Within r2SCAN, AlBN2 (Pmn21) is found to have a lowest optical phonon at the zone centre (negative if imaginary) of 295.1 cm⁻¹, a mean lattice thermal conductivity at 300 K of 58.71 W/(m K) and a mean lattice thermal conductivity at 300 K with a single isotope of each element of 59.93 W/(m K).

IrAgCu3 (Cm) was studied in r2SCAN, where its lowest optical phonon at the zone centre (negative if imaginary) equals 49.13 cm⁻¹.

Within r2SCAN, AsBi3Sn2Zn2 (C2) is found to have a lowest optical phonon at the zone centre (negative if imaginary) of 36.37 cm⁻¹.

Within r2SCAN, Ca2PdZn2 (Immm) is found to have a lowest optical phonon at the zone centre (negative if imaginary) of 77.25 cm⁻¹, an electron-phonon coupling constant λ of 0.413 and an electrons' mean free path at 300 K of 7.867 nm.

Within PET-MAD-S 1.6 (machine-learned potential), AgO8Se2Tl (C2/m) is found to have a lowest optical phonon at the zone centre (negative if imaginary) of 20.08 cm⁻¹.

ZrSn2SSe5 (P3m1) (on the lattice of TiSn2SSe5) was studied in rVV10, where its lowest optical phonon at the zone centre (negative if imaginary) equals 22.46 cm⁻¹.

As2BrIZn4 (I-4) (+0.8% biaxial strain in the (100) plane) was studied in r2SCAN, where its lowest optical phonon at the zone centre (negative if imaginary) equals 28.88 cm⁻¹, its mean electronic relative permittivity equals 6.650 and its long-wavelength refractive index (mean over directions) equals 2.579.

BaNiRhP2 (I-4m2) was studied in MACE-MPA-0 (machine-learned potential), where its lowest optical phonon at the zone centre (negative if imaginary) equals 68.86 cm⁻¹.

Within r2SCAN, Al4GaPSb4 (R3m) (+2% biaxial strain in the (0001) plane) is found to have a lowest optical phonon at the zone centre (negative if imaginary) of 39.79 cm⁻¹.

Within SevenNet-0 (machine-learned potential), In2CO (I-42d) is found to have a lowest optical phonon at the zone centre (negative if imaginary) of 89.98 cm⁻¹.

Within Stillinger-Weber (force field), Hg2S2Te3Zn3 (Imm2) (-1% uniaxial strain along [100]) is found to have a lowest optical phonon at the zone centre (negative if imaginary) of 37.31 cm⁻¹.

Measurements on Ba2O4Si (Pnma) find a refractive index of 1.81 (at 589 nm, least principal value, immersion). Ba2O4Si (Fddd) was studied in r2SCAN, where its lowest optical phonon at the zone centre (negative if imaginary) equals 31.62 cm⁻¹, its mean electronic relative permittivity equals 3.129 and its long-wavelength refractive index (mean over directions) equals 1.769.

O4SnZn2 (I-42m) was studied in r2SCAN, where its lowest optical phonon at the zone centre (negative if imaginary) equals 126.4 cm⁻¹.

InIrRhTi (I-4m2) (+0.5% biaxial strain in the (001) plane) was studied in PBEsol, where its lowest optical phonon at the zone centre (negative if imaginary) equals 137.8 cm⁻¹.

Within r2SCAN, As3GaIn2 (Cmc21) is found to have a lowest optical phonon at the zone centre (negative if imaginary) of 40.87 cm⁻¹, a mean lattice thermal conductivity at 300 K of 13.95 W/(m K) and a mean lattice thermal conductivity at 300 K with a single isotope of each element of 13.99 W/(m K).

Pb5S2SnTe4 (Pm) was studied in PBEsol, where its lowest optical phonon at the zone centre (negative if imaginary) equals 28.42 cm⁻¹.